When bismuth selenide chloride (BiSeCl) (No. 186) is calculated with PET-MAD-S 1.6+D3(BJ) (machine-learned potential), the average lattice thermal conductivity at 300 K is 2.755 W/m-K, the lattice thermal conductivity κ_⊥ (normal to c) at 300 K is 3.696 W/m-K, the c-axis component of the lattice thermal conductivity tensor at 300 K is 0.874 W/m-K and the isotropic average of the lattice thermal conductivity tensor at 300 K in the absence of isotopic disorder is 2.768 W/m-K.
When CdMg₃O₄ (No. 65) (P = 5 GPa) is calculated with PET-OMat-S (machine-learned potential), the average lattice thermal conductivity at 300 K is 8.547 W/m-K and the isotropic average of the lattice thermal conductivity tensor at 300 K in the absence of isotopic disorder is 8.786 W/m-K.
When HfSeS (No. 10) is calculated with PET-OMat-S+D3(BJ) (machine-learned potential), the average lattice thermal conductivity at 300 K is 6.890 W/m-K and the isotropic average of the lattice thermal conductivity tensor at 300 K in the absence of isotopic disorder is 6.942 W/m-K.
When GaAl4As4P (I-4m2) is calculated with r2SCAN meta-GGA, the average lattice thermal conductivity at 300 K is 38.19 W/m-K, the lattice thermal conductivity κ_⊥ (normal to c) at 300 K is 45.52 W/m-K and the isotropic average of the lattice thermal conductivity tensor at 300 K in the absence of isotopic disorder is 38.50 W/m-K.
We ran r2SCAN meta-GGA on MgPbSeTe (No. 160) (remark: doubtful) and found that its average lattice thermal conductivity at 300 K is 1.009 W/m-K, its lattice thermal conductivity κ_⊥ (normal to c) at 300 K is 0.984 W/m-K, its c-axis component of the lattice thermal conductivity tensor at 300 K is 1.060 W/m-K and its isotropic average of the lattice thermal conductivity tensor at 300 K in the absence of isotopic disorder is 1.012 W/m-K.
When strontia (SrO) (No. 194) is calculated with r2SCAN meta-GGA, the average lattice thermal conductivity at 300 K is 8.889 W/m-K, the lattice thermal conductivity κ_⊥ (normal to c) at 300 K is 8.507 W/m-K, the c-axis component of the lattice thermal conductivity tensor at 300 K is 9.655 W/m-K and the isotropic average of the lattice thermal conductivity tensor at 300 K in the absence of isotopic disorder is 8.917 W/m-K. In the lab, SrO (Fm-3m) shows a thermal conductivity of 10 W/(m K) (ceramic, 298 K). In the lab, SrO (rocksalt, Fm-3m) shows a thermal conductivity of 0.12 W/(cm K) (298 K) and a thermal conductivity of 11 W/(m K) (270 K).
We ran PET-MAD-S 1.6 (machine-learned potential) on AgYTe₂ (No. 113) and found that its average lattice thermal conductivity at 300 K is 1.566 W/m-K, its lattice thermal conductivity κ_⊥ (normal to c) at 300 K is 1.581 W/m-K, its c-axis component of the lattice thermal conductivity tensor at 300 K is 1.535 W/m-K and its isotropic average of the lattice thermal conductivity tensor at 300 K in the absence of isotopic disorder is 1.571 W/m-K.
When wurtzite boron monoarsenide (No. 186) is calculated with PET-OMat-S (machine-learned potential), the average lattice thermal conductivity at 300 K is 850.8 W/m-K, the lattice thermal conductivity κ_⊥ (normal to c) at 300 K is 909.7 W/m-K, the c-axis component of the lattice thermal conductivity tensor at 300 K is 732.9 W/m-K and the isotropic average of the lattice thermal conductivity tensor at 300 K in the absence of isotopic disorder is 958.3 W/m-K. Experiment gives BAs (cubic, F-43m) a thermal conductivity of 1300 W/(m K). Experiment gives BAs (zincblende, F-43m) a thermal conductivity of 1300 W/(m K) (single crystal, 298 K).
We ran PET-OMAD-S (machine-learned potential) on MgCa₃C₄N₈ (No. 166) and found that its average lattice thermal conductivity at 300 K is 7.533 W/m-K, its lattice thermal conductivity κ_⊥ (normal to c) at 300 K is 7.207 W/m-K, its c-axis component of the lattice thermal conductivity tensor at 300 K is 8.185 W/m-K and its isotropic average of the lattice thermal conductivity tensor at 300 K in the absence of isotopic disorder is 7.591 W/m-K.
We ran PET-MAD-S 1.6+D3(BJ) (machine-learned potential) on CdI2-type hafnium(IV) selenide (-1% strain applied along the [112̄0] axis) and found that its average lattice thermal conductivity at 300 K is 5.971 W/m-K, its lattice thermal conductivity κ_⊥ (normal to c) at 300 K is 8.213 W/m-K, its c-axis component of the lattice thermal conductivity tensor at 300 K is 1.487 W/m-K and its isotropic average of the lattice thermal conductivity tensor at 300 K in the absence of isotopic disorder is 6.021 W/m-K.
We ran r2SCAN meta-GGA on InAlN2 (R-3m) (at 3 GPa) (remark: doubtful) and found that its average lattice thermal conductivity at 300 K is 15.44 W/m-K, its c-axis component of the lattice thermal conductivity tensor at 300 K is 16.28 W/m-K and its isotropic average of the lattice thermal conductivity tensor at 300 K in the absence of isotopic disorder is 15.46 W/m-K.
When yttrium sulfide fluoride (YSF) (No. 187) is calculated with PET-MAD-S 1.6 (machine-learned potential), the average lattice thermal conductivity at 300 K is 5.768 W/m-K, the lattice thermal conductivity κ_⊥ (normal to c) at 300 K is 5.537 W/m-K, the c-axis component of the lattice thermal conductivity tensor at 300 K is 6.228 W/m-K and the isotropic average of the lattice thermal conductivity tensor at 300 K in the absence of isotopic disorder is 5.774 W/m-K.
When In₃AlN₄ (No. 215) is calculated with DFT (PBEsol), the average lattice thermal conductivity at 300 K is 70.53 W/m-K and the isotropic average of the lattice thermal conductivity tensor at 300 K in the absence of isotopic disorder is 71.47 W/m-K.
When AlBN₂ (No. 115) is calculated with PET-MAD-S 1.6 (machine-learned potential), the average lattice thermal conductivity at 300 K is 108.2 W/m-K, the lattice thermal conductivity κ_⊥ (normal to c) at 300 K is 119.3 W/m-K, the c-axis component of the lattice thermal conductivity tensor at 300 K is 86.01 W/m-K and the isotropic average of the lattice thermal conductivity tensor at 300 K in the absence of isotopic disorder is 110.8 W/m-K.
When ZnMg₃O₄ (No. 187) (P = 3 GPa) is calculated with r2SCAN meta-GGA, the average lattice thermal conductivity at 300 K is 37.26 W/m-K, the lattice thermal conductivity κ_⊥ (normal to c) at 300 K is 33.50 W/m-K, the c-axis component of the lattice thermal conductivity tensor at 300 K is 44.78 W/m-K and the isotropic average of the lattice thermal conductivity tensor at 300 K in the absence of isotopic disorder is 38.98 W/m-K.
We ran DFT (PBEsol) on rock-salt gallium(III) nitride (No. 225) (remark: doubtful: two programs disagree under PBEsol) and found that its average lattice thermal conductivity at 300 K is 8.946 W/m-K and its isotropic average of the lattice thermal conductivity tensor at 300 K in the absence of isotopic disorder is 8.994 W/m-K. As measured, GaN (P63mc) has a thermal conductivity of 2 W/(cm K) (300 K).
When magnesium telluride (MgTe) (No. 160) ((0001) biaxial strain, ε = -1%) is calculated with PET-OMat-S (machine-learned potential), the average lattice thermal conductivity at 300 K is 9.317 W/m-K, the lattice thermal conductivity κ_⊥ (normal to c) at 300 K is 9.262 W/m-K, the c-axis component of the lattice thermal conductivity tensor at 300 K is 9.426 W/m-K and the isotropic average of the lattice thermal conductivity tensor at 300 K in the absence of isotopic disorder is 9.601 W/m-K.
When Ca2SSe (R-3m) (-1.5% biaxial strain in the (0001) plane) is calculated with PET-OMAD-S (machine-learned potential), the average lattice thermal conductivity at 300 K is 10.48 W/m-K, the lattice thermal conductivity κ_⊥ (normal to c) at 300 K is 10.18 W/m-K, the c-axis component of the lattice thermal conductivity tensor at 300 K is 11.10 W/m-K and the isotropic average of the lattice thermal conductivity tensor at 300 K in the absence of isotopic disorder is 11.07 W/m-K.
We ran PET-OMat-S (machine-learned potential) on rock-salt strontium monoselenide and found that its average lattice thermal conductivity at 300 K is 12.09 W/m-K and its isotropic average of the lattice thermal conductivity tensor at 300 K in the absence of isotopic disorder is 12.80 W/m-K.
We ran PET-OMat-S (machine-learned potential) on Mg2SeS (P4/nmm) (2 + 2 superlattice) and found that its average lattice thermal conductivity at 300 K is 6.020 W/m-K, its lattice thermal conductivity κ_⊥ (normal to c) at 300 K is 6.348 W/m-K, its c-axis component of the lattice thermal conductivity tensor at 300 K is 5.364 W/m-K and its isotropic average of the lattice thermal conductivity tensor at 300 K in the absence of isotopic disorder is 6.141 W/m-K.
We ran PET-OMat-S (machine-learned potential) on SnSi₄ (No. 166) and found that its average lattice thermal conductivity at 300 K is 35.95 W/m-K, its lattice thermal conductivity κ_⊥ (normal to c) at 300 K is 44.65 W/m-K, its c-axis component of the lattice thermal conductivity tensor at 300 K is 18.56 W/m-K and its isotropic average of the lattice thermal conductivity tensor at 300 K in the absence of isotopic disorder is 39.36 W/m-K.
When HgCdS₂ (No. 115) (m/n superlattice, m = 3, n = 3) is calculated with r2SCAN meta-GGA, the average lattice thermal conductivity at 300 K is 1.047 W/m-K, the lattice thermal conductivity κ_⊥ (normal to c) at 300 K is 1.251 W/m-K, the c-axis component of the lattice thermal conductivity tensor at 300 K is 0.638 W/m-K and the isotropic average of the lattice thermal conductivity tensor at 300 K in the absence of isotopic disorder is 1.059 W/m-K.
When Al₃GaN₄ (No. 115) is calculated with PET-OMat-S (machine-learned potential), the average lattice thermal conductivity at 300 K is 107.7 W/m-K, the lattice thermal conductivity κ_⊥ (normal to c) at 300 K is 129.2 W/m-K, the c-axis component of the lattice thermal conductivity tensor at 300 K is 64.45 W/m-K and the isotropic average of the lattice thermal conductivity tensor at 300 K in the absence of isotopic disorder is 111.7 W/m-K.
When ZnMg₃S₄ (No. 166) is calculated with PET-OMAD-S (machine-learned potential), the average lattice thermal conductivity at 300 K is 2.314 W/m-K, the lattice thermal conductivity κ_⊥ (normal to c) at 300 K is 2.403 W/m-K, the c-axis component of the lattice thermal conductivity tensor at 300 K is 2.134 W/m-K and the isotropic average of the lattice thermal conductivity tensor at 300 K in the absence of isotopic disorder is 2.329 W/m-K.
We ran PET-OMat-S+D3(BJ) (machine-learned potential) on InGa2AlO6 (R-3) (at 5 GPa) and found that its average lattice thermal conductivity at 300 K is 7.332 W/m-K, its lattice thermal conductivity κ_⊥ (normal to c) at 300 K is 7.124 W/m-K, its c-axis component of the lattice thermal conductivity tensor at 300 K is 7.748 W/m-K and its isotropic average of the lattice thermal conductivity tensor at 300 K in the absence of isotopic disorder is 7.351 W/m-K.
When Ga₈Sb₅As₃ (No. 119) is calculated with r2SCAN meta-GGA, the average lattice thermal conductivity at 300 K is 21.10 W/m-K, the lattice thermal conductivity κ_⊥ (normal to c) at 300 K is 20.92 W/m-K, the c-axis component of the lattice thermal conductivity tensor at 300 K is 21.47 W/m-K and the isotropic average of the lattice thermal conductivity tensor at 300 K in the absence of isotopic disorder is 21.46 W/m-K.
We ran DFT (PBEsol) on Cd₃MgTe₄ (No. 215) and found that its average lattice thermal conductivity at 300 K is 4.614 W/m-K and its isotropic average of the lattice thermal conductivity tensor at 300 K in the absence of isotopic disorder is 4.681 W/m-K.
When calcite-type GaBO3 (R-3c) is calculated with PET-MAD-S 1.6 (machine-learned potential), the average lattice thermal conductivity at 300 K is 15.89 W/m-K, the lattice thermal conductivity κ_⊥ (normal to c) at 300 K is 15.29 W/m-K, the c-axis component of the lattice thermal conductivity tensor at 300 K is 17.09 W/m-K and the isotropic average of the lattice thermal conductivity tensor at 300 K in the absence of isotopic disorder is 16.19 W/m-K.
We ran PET-OMAD-S (machine-learned potential) on Al₂GaPSb₂ (No. 156) ((0001) biaxial strain, ε = +1.2%) and found that its average lattice thermal conductivity at 300 K is 14.25 W/m-K, its lattice thermal conductivity κ_⊥ (normal to c) at 300 K is 14.55 W/m-K, its c-axis component of the lattice thermal conductivity tensor at 300 K is 13.65 W/m-K and its isotropic average of the lattice thermal conductivity tensor at 300 K in the absence of isotopic disorder is 14.47 W/m-K.
When Al₂GaAs₃ (No. 119) is calculated with PET-MAD-S 1.6+D3(BJ) (machine-learned potential), the average lattice thermal conductivity at 300 K is 43.34 W/m-K, the lattice thermal conductivity κ_⊥ (normal to c) at 300 K is 46.81 W/m-K and the isotropic average of the lattice thermal conductivity tensor at 300 K in the absence of isotopic disorder is 43.84 W/m-K.
When hexagonal dilithium peroxide is calculated with PET-OMAD-S+D3(BJ) (machine-learned potential), the average lattice thermal conductivity at 300 K is 8.155 W/m-K, the lattice thermal conductivity κ_⊥ (normal to c) at 300 K is 8.715 W/m-K, the c-axis component of the lattice thermal conductivity tensor at 300 K is 7.035 W/m-K and the isotropic average of the lattice thermal conductivity tensor at 300 K in the absence of isotopic disorder is 8.248 W/m-K.
We ran PET-OMat-S+D3(BJ) (machine-learned potential) on CuBiS2 (Pnma) (-1.6% uniaxial strain along [001]) and found that its average lattice thermal conductivity at 300 K is 2.793 W/m-K and its isotropic average of the lattice thermal conductivity tensor at 300 K in the absence of isotopic disorder is 2.799 W/m-K. As measured, unstrained CuBiS2 (Pnma) has a thermal conductivity of 0.5 W/(m K) (300 K).